Calculated properties

DFT (LDA) gives the (010) surface of InGaAlN3 (#8) (slab thickness = 14.7 Å) (remark: doubtful: it includes the strain energy of another functional's geometry) a specific surface energy of 1.95 J m⁻².
DFT-PBEsol gives the (10-10) surface of TiSe (P63/mmc) (5.8 Å film) a work function Φ of 3.93 eV.
AM05 gives MnCdV2O7 (#5) (remark: not the ground state; doubtful) a harmonic mean of the directional hole effective masses of 1.267 mₑ.
HSE06@PBE predicts that the (11-20) surface of SnSi2 (#156) (4.1-Å-thick slab passivated with hydrogen) has an EA of 2.72 eV.
r2SCAN+rVV10 gives CrBr3 (chromium tribromide) (#148) an atomic volume of 26.5 Å³/atom. In experiments on it, the volume is 25.74 Å³/atom (diffraction).
PET-OMat-S (machine-learned potential) predicts that Fe6AlAsN2 (#121) (remark: without LO-TO splitting) has a highest phonon wavenumber at q = 0 (without LO–TO splitting) of 601 cm^-1.
DFT-PBEsol gives Hg substituting for Cd (site 3 of 4) in Cd4SeTe3 (R3m) (1 in 16) an a-axis lattice constant of 4.527 Å, a c of 44.26 Å, a mean dopant-site bond length (CN = 4) of 2.755 Å and a change in cell volume per atom of 0.181 %.
DFT (LDA) predicts that NaH3SeO5 (Cc) has a theoretical band gap of 3.79 eV.
DFT-PBEsol gives AlCu (#166) an E_f of -0.12 eV atom⁻¹. When AlCu (η2, C2/m) is measured, the formation enthalpy is -0.207 eV/atom.
PET-OMAD-S (machine-learned potential) gives HfTa2C3 (I4/mmm) a bulk elastic modulus of 281 GPa.
PET-MAD-S 1.6+D3(BJ) (machine-learned potential) gives In2TeSe (Cm) an E_f of -0.56 eV atom⁻¹.
DFT (LDA) predicts that an isolated sheet of PbV2O6 (lead metavanadate) (#12) (1L) has an EA of 5.61 eV.
DFT-PBEsol predicts that S substituting for N (next to 3 La and 3 Y) in LaY2N3 (P-3m1) (1 in 12) has an a-axis lattice constant of 3.547 Å, a c of 8.797 Å, a mean dopant-site bond length (CN = 6) of 2.677 Å and a change in cell volume per atom of 2.945 %.
DFT-PBE gives the (001) surface of MnP-type palladium monosilicide (slab thickness = 9.1 Å) a DOS within ~0.2 eV of EF of 0.444 states/eV per atom.
DFT-PBE gives the (001) surface of In (Fm-3m) (12.0 Å film) a specific surface energy of 0.31 J m⁻². As measured, In (I4/mmm) has a mean surface energy of 0.63 J/m² (generally measured just below the melting point).
PET-OMAD-S (machine-learned potential) gives In5AlAsNSb4 (#6) a bulk elastic modulus of 49 GPa.
PBE+D3 gives the (11-20) surface of MgZnO2 (R-3m) (7.6 Å film) an EA of 3.90 eV.
DFT-PBE gives niobium on the vanadium site in Ti2TaVSi4 (#25) (1/4 substitution) a substitution energy E_sub of -0.20 eV.
DFT (LDA) gives KAg (#123) a ρ0 × λ (∥ c) of 43.40 10⁻¹⁶ Ω m².
DFT-PBEsol gives the (11-20) surface of CoCu3 (#166) (slab thickness = 3.7 Å) a specific surface energy of 2.13 J m⁻².
DFT-PBE predicts that the (101) surface of BaMn2As2 (barium manganese arsenide) (#139) (slab thickness = 3.7 Å) (remark: not the ground state) has a theoretical band gap of 0.00 eV. Experimentally, bulk BaMn2As2 (I4/mmm) has a band gap of 0.86 eV (single crystal, infrared transmission).
DFT (LDA) predicts that the (001) surface of B1 silver chloride (slab thickness = 14.0 Å) has an IP of 5.88 eV. Measurements on AgCl (Fm-3m) find an ionisation energy of 7.55 eV (UPS).
PET-OMat-S (machine-learned potential) gives yttrium on the barium site in cubic barium fluoride (1/8 substitution) a substitution energy E_sub of 1.31 eV.
HSE06@PBE predicts that In2B3N5 (#44) has a theoretical band gap of 2.42 eV.
DFT-PBEsol gives a neutral arsenic vacancy (next to 1 Al and 3 Ga) in GaAl2PAs2 (#156) (simulation box of 24 atoms) (remark: doubtful) a net μ_spin per cell of 0.330 μB and a maximum local spin moment of 0.049 μB.
LDA (VWN) predicts that an isolated sheet of orthorhombic germanium monosulfide (2-layer-thick film) has a theoretical band gap of 1.36 eV. In experiments on GeS (Pnma), the band gap is 1.6 eV (nanostructure, 60 layers, absorption edge).
DFT-PBEsol gives a neutral nickel vacancy in half-Heusler ScNiSb (24-atom cell, chemical potentials of the pure elements) an E_form of 1.22 eV.
DFT-PBEsol predicts that InAl2GaPAs3 (#6) has an atomic volume of 23.4 Å³/atom.
DFT-PBE predicts that InGaAl2O6 (#8) has a theoretical band gap of 2.57 eV.
LAK predicts that a neutral iridium-on-manganese antisite defect in FeIrMn2 (#225) (32-atom cell, chemical potentials of the pure elements) (remark: doubtful: it includes the strain energy of another functional's geometry) has an E_form of -0.50 eV.
DFT (LDA) gives silicon on the indium site (site 2 of 2) in InGaB2P2Sb2 (#156) (16.7% Si substitution) a theoretical gap between the highest occupied and lowest unoccupied levels of 0.000 eV.
DFT-PBEsol predicts that molybdenum on the tungsten site in TiWCS (#187) (1/8 substitution) has an a-axis lattice constant of 3.167 Å, a c of 11.36 Å, a mean dopant-site bond length (CN = 3) of 2.126 Å and a change in cell volume per atom of -0.004 %.